| formula | symmetry | system | method | result | experiment |
|---|---|---|---|---|---|
| KVWO6 | Cc | - | HSEsol | average volume per atom 14.6 Å³ per atom | - |
| BLiO2 | Pna2_1, #33 | - | GW (G₀W₀@r2SCAN) | calculated electronic band gap 11.60 eV | BLiO2 (P21/c): optical gap = 7.56 eV (vacuum-UV transmission cutoff) |
| Ti2Ir4BeZn | R-3m | element: Zn | r2SCAN, harmonic | frequency of the lowest-lying optic mode at the Brillouin-zone centre (r²SCAN, imaginary taken as negative) 108 cm^-1; frequency of the top phonon branch at Γ at the r2SCAN level, ignoring LO-TO splitting 376 cm^-1; lowest cell-doubling phonon frequency (r2SCAN, negative if imaginary) 65 cm^-1; softest unstable phonon frequency calculated with the r2SCAN functional (negative, or 0 if there is none) 0 cm^-1; phonon cutoff frequency from r2SCAN 422 cm^-1; phonon DOS centroid (r2SCAN) 207 cm^-1 | - |
| CsHSi8 | P2/m, #10 | - | hybrid DFT (HSE06) | calculated smallest direct gap 1.28 eV | - |
| Cl4Cs2I2Pd | I4/mmm, #139 | - | AMSET without the carriers' screening of phonons (r2SCAN's bands fitted to HSE06's, with spin-orbit coupling) | Fröhlich scattering fraction for holes in the impurity-free crystal at 300 K 97 %; ratio of the maximum p-type power factor along the best axis to the worst-axis power factor at the same carrier concentration (AMSET, 300 K) 15.0; AMSET best-axis power factor S²σ at optimal hole doping at 300 K 7.7 μW/(cm K²); p-type conductivity at p = 10¹⁹ cm⁻³ and 300 K (AMSET) 6 S/cm; hole mobility at p = 10¹⁹ cm⁻³ and 300 K (AMSET) 4 cm²/Vs | - |
| (041)-oriented NiScZn surface | Cmcm, #63 | without spin polarization | DFT (r2SCAN) | electron work function 3.59 eV | - |
| Cu2GeO3 | P-1, #2 | - | DFT (r2SCAN) | G-modulus 28 GPa; Young's modulus E 78 GPa | - |
| B8ReTaY2 | Pmc2_1, #26 | - | hybrid DFT (HSE06) | calculated smallest direct gap 0.23 eV | - |
| LaInN2 | R-3m | - | DFT (r2SCAN) | magnetic moment per atom 0.00 Bohr magnetons per atom | - |
| CaCdSi | F-43m | - | r2SCAN+rVV10 | bulk modulus 52 GPa | - |
| GaIrSe3 | R3m, #160 | - | r2SCAN+rVV10 | average volume per atom 21.9 Å³ per atom | - |
| F4H3NO | P1, #1 | - | the Bethe-Salpeter equation for an X-ray absorption spectrum (on r2SCAN's bands) | O K-edge XANES first-peak cross section (BSE) 9.56 Mb | - |
| LaOs3IrSb12 | R-3 | - | hybrid DFT (HSE06) | calculated smallest direct gap 1.22 eV | - |
| Al2SiCN2 | Cmc21 | temperature: 300, grain: 20 | Boltzmann equation in the hybrid HSE06 | direction-averaged lattice thermal conductivity κ_lat at 300 K from the HSE06 phonon BTE 216.87 W/m·K; HSE06-BTE phonon thermal conductivity at 300 K, minimised over all directions 206.49 W/m·K; ratio of κ_L along the most conductive direction to that along the least conductive at 300 K (Boltzmann transport, HSE06) 1.11; mean relative phonon linewidth at 300 K (BTE, HSE06) 0.20 %; fractional contribution of the wave-like channel to κ_ph at T = 300 K (BTE, HSE06 force constants) 0.23 %; directionally averaged HSE06 κ_L at 300 K with 20 nm grains 25.2 W/m·K | - |
| half-Heusler AsCoHf | - | - | DFT (r2SCAN) | mass density 10.81 g cm⁻³; energy above the convex hull of competing phases -50 meV/atom; E_coh 5.47 eV/atom | - |
| orthorhombic SSn | Pnma, #62 | - | r2SCAN+rVV10 | G-modulus 22 GPa; Young's modulus E 54 GPa | shear modulus = 23.1 GPa (at room temperature, from the speeds of sound, on a sintered polycrystal), Young's modulus = 39.6 GPa (ultrasonic pulse echo) |